Calculated properties

We ran PBE on Sn3CSi20 in P3m1 and found that its volumetric mass density is 3.074 g/cm3, its average distance from each atom to its closest neighbor is 2.307 Å, its lattice parameter along the a axis is 7.811 Å, its c-axis length is 9.506 Å, its mean separation ⟨d⟩ between tin and its 4 closest neighbors is 2.565 Å and its mean separation ⟨d⟩ between carbon and its 4 closest neighbors is 1.999 Å. When monoclinic Mg₃Cd₃SeTe₅ in Cm is calculated with PBEsol, the volumetric mass density is 4.779 g/cm3, the average distance from each atom to its closest neighbor is 2.733 Å, the lattice parameter along the a axis is 23.46 Å, the lattice constant b is 4.528 Å, the c-axis length is 7.373 Å and the cell angle beta (conventional cell) is 90.06 deg. We ran PBEsol on rhombohedral ordered Sc₀.₆Al₀.₄N in R3̄m and found that its volumetric mass density is 4.279 g/cm3, its average distance from each atom to its closest neighbor is 2.137 Å and its mean separation ⟨d⟩ between aluminum and its 6 closest neighbors is 2.096 Å. When triclinic ordered K₂Zn₀.₅Cd₁.₅O₃ in P1 is calculated with PBEsol, the volumetric mass density is 4.490 g/cm3, the average distance from each atom to its closest neighbor is 2.235 Å, the lattice parameter along the a axis is 6.295 Å, the lattice constant b is 6.529 Å, the c-axis length is 6.587 Å and the mean separation ⟨d⟩ between cadmium and its 4 closest neighbors is 2.201 Å. We ran PBEsol on monoclinic RuPt in C2/m and found that its volumetric mass density is 17.34 g/cm3, its average distance from each atom to its closest neighbor is 2.667 Å, its lattice parameter along the a axis is 10.00 Å, its lattice constant b is 2.716 Å, its c-axis length is 4.713 Å and its cell angle beta (conventional cell) is 117.6 deg. When orthorhombic ordered Zn₀.₂₅Cd₀.₇₅S₀.₂₅Se₀.₂₅Te₀.₅ in Pmm2 is calculated with PBE, the volumetric mass density is 5.277 g/cm3, the average distance from each atom to its closest neighbor is 2.602 Å, the lattice parameter along the a axis is 4.390 Å, the lattice constant b is 8.848 Å, the c-axis length is 6.229 Å and the mean separation ⟨d⟩ between cadmium and its 4 closest neighbors is 2.734 Å. We ran PBE on cubic ordered Cd₀.₇₅Hg₀.₂₅Te in P4̄3m and found that its volumetric mass density is 5.977 g/cm3, its average distance from each atom to its closest neighbor is 2.868 Å, its lattice parameter along the a axis is 6.628 Å, its mean separation ⟨d⟩ between cadmium and its 4 closest neighbors is 2.867 Å and its mean separation ⟨d⟩ between mercury and its 4 closest neighbors is 2.880 Å. When orthorhombic ordered PbZr₀.₅Ti₀.₅O₃ in Pmm2 is calculated with PBE, the volumetric mass density is 7.521 g/cm3, the average distance from each atom to its closest neighbor is 2.044 Å, the lattice parameter along the a axis is 4.035 Å, the lattice constant b is 7.987 Å and the mean separation ⟨d⟩ between lead and its 12 closest neighbors is 2.963 Å. When monoclinic ordered BiOI₀.₇₅Br₀.₂₅ in Pm is calculated with r2SCAN, the volumetric mass density is 7.371 g/cm3, the average distance from each atom to its closest neighbor is 2.481 Å, the lattice parameter along the a axis is 7.547 Å, the lattice constant b is 4.046 Å, the c-axis length is 10.04 Å and the cell angle beta (conventional cell) is 90.11 deg. We ran PBEsol on cubic Fe₃W in Fm3̄m and found that its volumetric mass density is 12.20 g/cm3, its average distance from each atom to its closest neighbor is 2.495 Å, its lattice parameter along the a axis is 5.762 Å, its mean separation ⟨d⟩ between tungsten and its 8 closest neighbors is 2.495 Å and its mean separation ⟨d⟩ between iron and its 8 closest neighbors is 2.495 Å. We ran PBEsol on CaSn3Se2S2 in P4/mmm and found that its volumetric mass density is 5.168 g/cm3, its average distance from each atom to its closest neighbor is 2.917 Å, its lattice parameter along the a axis is 5.833 Å, its c-axis length is 5.838 Å, its mean separation ⟨d⟩ between selenium and its 6 closest neighbors is 2.917 Å and its mean separation ⟨d⟩ between sulfur and its 6 closest neighbors is 2.917 Å. When Au4PbSiP4 in Amm2 is calculated with PBEsol, the volumetric mass density is 9.615 g/cm3, the average distance from each atom to its closest neighbor is 2.337 Å, the lattice parameter along the a axis is 10.91 Å, the lattice constant b is 3.180 Å, the c-axis length is 11.42 Å and the mean separation ⟨d⟩ between lead and its 9 closest neighbors is 3.367 Å. When CdHgZn6Se8 in Cm is calculated with PBE, the volumetric mass density is 5.509 g/cm3, the average distance from each atom to its closest neighbor is 2.507 Å, the lattice parameter along the a axis is 28.21 Å, the lattice constant b is 4.133 Å, the c-axis length is 7.148 Å and the cell angle beta (conventional cell) is 104.7 deg. We ran PBE on cubic cobalt monogermanide and found that its volumetric mass density is 8.773 g/cm3, its average distance from each atom to its closest neighbor is 2.378 Å, its lattice parameter along the a axis is 4.636 Å and its mean separation ⟨d⟩ between germanium and its 13 closest neighbors is 2.667 Å. In the lab, it shows a = 4.631 Å (B20 (FeSi type), X-ray powder diffraction). In the lab, CoGe (Ni3Sn4 type, C2/m) shows a density of 8.24 g/cm³ (pycnometric). We ran PBE on orthorhombic Na₂AuAs in Cmcm and found that its volumetric mass density is 5.661 g/cm3, its average distance from each atom to its closest neighbor is 2.765 Å, its lattice parameter along the a axis is 8.919 Å, its lattice constant b is 7.066 Å, its c-axis length is 5.918 Å and its mean separation ⟨d⟩ between arsenic and its 2 closest neighbors is 2.527 Å. Experimentally, Na2AuAs (Cmcm) has a = 8.871 Å (on the paper's own axes). When K3Na3Sb2O8 in P2 is calculated with PBEsol, the volumetric mass density is 3.908 g/cm3, the average distance from each atom to its closest neighbor is 2.173 Å, the lattice parameter along the a axis is 5.565 Å, the lattice constant b is 7.210 Å, the c-axis length is 6.181 Å and the cell angle beta (conventional cell) is 107.2 deg. We ran PBEsol on cubic ordered ZnSe₀.₇₅S₀.₂₅ in P4̄3m and found that its volumetric mass density is 5.101 g/cm3, its average distance from each atom to its closest neighbor is 2.379 Å, its lattice parameter along the a axis is 5.569 Å, its mean separation ⟨d⟩ between selenium and its 4 closest neighbors is 2.434 Å and its mean separation ⟨d⟩ between sulfur and its 4 closest neighbors is 2.346 Å. When LiAgNb2O6 in R3 is calculated with PBE, the volumetric mass density is 5.166 g/cm3, the average distance from each atom to its closest neighbor is 1.975 Å, the lattice parameter along the a axis is 5.351 Å, the c-axis length is 15.43 Å, the mean separation ⟨d⟩ between silver and its 6 closest neighbors is 2.457 Å and the mean separation ⟨d⟩ between lithium and its 6 closest neighbors is 2.344 Å. When monoclinic KAgNa₂Ti₂O₆ in C2 is calculated with PBEsol, the volumetric mass density is 3.864 g/cm3, the average distance from each atom to its closest neighbor is 2.047 Å, the lattice parameter along the a axis is 5.694 Å, the lattice constant b is 11.05 Å, the c-axis length is 5.321 Å and the cell angle beta (conventional cell) is 98.89 deg. We ran PBEsol on orthorhombic TaTiZnSi in Fmmm and found that its volumetric mass density is 9.023 g/cm3, its average distance from each atom to its closest neighbor is 2.736 Å, its lattice parameter along the a axis is 5.525 Å, its lattice constant b is 7.765 Å, its c-axis length is 11.06 Å and its mean separation ⟨d⟩ between titanium and its 12 closest neighbors is 2.755 Å. We ran r2SCAN on trigonal Sn₈Ge₄Pb₃Si in P3m1 and found that its volumetric mass density is 6.117 g/cm3, its average distance from each atom to its closest neighbor is 2.656 Å, its lattice parameter along the a axis is 8.950 Å, its c-axis length is 7.395 Å, its mean separation ⟨d⟩ between silicon and its 4 closest neighbors is 2.533 Å and its mean separation ⟨d⟩ between lead and its 4 closest neighbors is 2.823 Å. We ran r2SCAN on rhombohedral ordered Mg₀.₅Zn₀.₅TiO₃ in R3 and found that its volumetric mass density is 4.541 g/cm3, its average distance from each atom to its closest neighbor is 1.907 Å, its lattice parameter along the a axis is 5.066 Å, its c-axis length is 13.89 Å, its mean separation ⟨d⟩ between zinc and its 6 closest neighbors is 2.131 Å and its mean separation ⟨d⟩ between magnesium and its 6 closest neighbors is 2.094 Å. When Pd2TeSe in P-6m2 is calculated with PBEsol, the volumetric mass density is 8.941 g/cm3, the average distance from each atom to its closest neighbor is 2.698 Å, the mean separation ⟨d⟩ between selenium and its 6 closest neighbors is 2.692 Å and the mean separation ⟨d⟩ between tellurium and its 6 closest neighbors is 2.717 Å. We ran PBEsol on monoclinic Ti₅NiPd₂Si₈ in Pm and found that its volumetric mass density is 5.406 g/cm3, its average distance from each atom to its closest neighbor is 2.448 Å, its lattice parameter along the a axis is 6.279 Å, its lattice constant b is 3.715 Å, its c-axis length is 9.722 Å and its cell angle beta (conventional cell) is 95.04 deg.